Crystal	Space group	Theory	Result	expt.
rhombohedral bismuth iron oxide	R3c, #161	DFT-PBE	elastic stiffness coefficient c33 124 GPa; elastic stiffness coefficient c44 25.8 GPa; elastic stiffness coefficient c66 41.9 GPa	C44 40 GPa (by acoustic pump-probe spectroscopy, on a single crystal)
beta-gallium sesquioxide	C2/m, #12	HSEsol	unit-cell edge length a 12.163 Å; unit-cell parameter b 3.018 Å; unit-cell edge length c 5.762 Å; unit-cell angle β 103.82 degrees	a = 12.226, b = 3.039, c = 5.808 Å (295 K, powder X-ray diffraction, on the paper's own axes)